DFT results

hybrid DFT (HSE06) gives NaAgYInI₆ (No. 146) (under biaxial strain of +2% in the (0001) plane) a lowest q = 0 optical phonon frequency ν_opt (minus sign if imaginary) of 18.83 cm^-1. vdW-DF-cx predicts that Sn₅S₄Se (No. 166) (constrained to the Pb₅S₄Se lattice) has a computed energy gap of 0.00 eV. In experiments on SnS0.8Se0.2 (alloy, orthorhombic, Pnma), the smallest direct gap is 1.2 eV (film, UV-Vis transmission). revM06 gives SrGeN₂ (No. 122) a computed energy gap of 5.86 eV. PBEsol+D3(BJ) gives Cu₂GaBSe₄ (No. 82) a hole effective mass (harmonic mean over directions) of 0.395 mₑ. DFT (r2SCAN) predicts that Sn₂Cd₃SSe₄ (No. 160) has a heat of formation of -0.56 eV atom⁻¹. r2SCAN+D3(BJ) gives V2SSe2Te (P3m1) a heat of formation of -0.80 eV atom⁻¹. DFT (PBEsol) gives Ba2Zn2GeSn (P-6m2) a heat of formation of -0.51 eV atom⁻¹. MACE-MPA-0 (machine-learned potential) predicts that Pb₂MgSSe₂ (No. 44) has a heat of formation of -0.75 eV atom⁻¹. hybrid DFT (HSE06) gives KInO2 (R-3m) a computed minimum direct band gap of 3.881 eV. hybrid DFT (HSE06) predicts that Pt₂CuLi (No. 225) has a cell volume per atom of 13.1 A^3/atom. DFT (r2SCAN) gives In₂BiSbO₈ (No. 71) an electron effective mass of 0.16 mₑ. DFT (r2SCAN) gives Lu2ZrInO (P4/mmm) a heat of formation of -1.38 eV atom⁻¹. r2SCAN+D3(BJ)-ATM predicts that pyrochlore Lu2Ti2O7 (Fd-3m) has a cell volume per atom of 11.3 A^3/atom. SCAN+rVV10 gives SnWS2Se2 (P-6m2) a heat of formation of -0.31 eV atom⁻¹. DFT (r2SCAN) predicts that Ta₂NbC₃ (No. 71) has an electronic density of states near the Fermi level (within about 0.2 eV) of 0.302 states/eV per atom, a direction-averaged ω_p of 7.520 eV and a product of resistivity and electron mean free path, averaged over directions of 7.955 10⁻¹⁶ Ω m². AM05 predicts that CsCl-type RuSi (Pm-3m) has a cell volume per atom of 12.3 A^3/atom. DFT-LDA gives V₄WCr (No. 123) an electronic density of states near the Fermi level (within about 0.4 eV) of 1.185 states/eV per atom. AM05 predicts that SrSc₂S₂Se₂ (No. 66) has a computed energy gap of 2.09 eV. DFT (r2SCAN) gives PtRh₃ (No. 65) a λ of 0.449 and an electron mean free path (EMFP) at 300 K of 5.855 nm. DFT-LDA predicts that Ga₂SiTe (No. 122) has a heat of formation of -0.11 eV atom⁻¹. DFT (r2SCAN) gives Li₂RaPbSe₄ (No. 121) (constrained to the Li₂RaGeSe₄ lattice) a computed energy gap of 1.02 eV. DFT (PBEsol) predicts that MnAg₂AuS₄ (No. 121) (under biaxial strain of +1% in the (001) plane) has a cell volume per atom of 20.5 A^3/atom. DFT (PBEsol) predicts that Ta4MnCo (I422) has a computed energy gap of 0.00 eV. PET-MAD-S 1.6 (machine-learned potential) predicts that NbTa2Mo (Fm-3m) (remark: without LO-TO splitting) has an ω_max(Γ) of 185 cm^-1. optB88-vdW gives c-boron phosphide (under uniaxial strain of -2.4% in the [001] direction) a cell volume per atom of 11.9 A^3/atom. Measurements on unstrained BP (F-43m) find a volume of 11.77 Å³/atom (diffraction). r2SCAN+SOC predicts that Si4Ge3C (Cm) (remark: doubtful: it includes the strain energy of another functional's geometry) has an E_mix (ref. SiGe and SiC, both C2/m) of 153.0 meV per atom. PET-OMAD-S (machine-learned potential) predicts that Cd4Be2STe5 (P3m1) (remark: without LO-TO splitting) has an ω_max(Γ) of 509 cm^-1. DFT (PBEsol) gives Cd2Zn2S3Se (Cmm2) a computed energy gap of 1.13 eV. hybrid DFT (HSE06) predicts that PtRh (R-3m) has an electronic density of states near the Fermi level (within about 0.4 eV) of 1.180 states/eV per atom and a largest normal-mode wavenumber at the simulation cell's Brillouin-zone center of 229.4 cm^-1. PBEsol+SOC gives CeAg₂Cd (No. 225) an electronic density of states near the Fermi level (within about 0.2 eV) of 2.331 states/eV per atom, a largest local spin magnetic moment μ_spin of 0.532 μ_B and a largest absolute orbital contribution to an atom's magnetic moment of 0.610 μ_B. DFT (r2SCAN) gives SrYGa4 (F-43m) an electronic density of states near the Fermi level (within about 0.4 eV) of 0.450 states/eV per atom and a largest normal-mode wavenumber at the simulation cell's Brillouin-zone center of 210.0 cm^-1. DFT (r2SCAN) predicts that K2TiRuC6 (Fm-3m) (on the lattice of K2TiRuO6) has an electronic density of states near the Fermi level (within about 0.2 eV) of 0.410 states/eV per atom.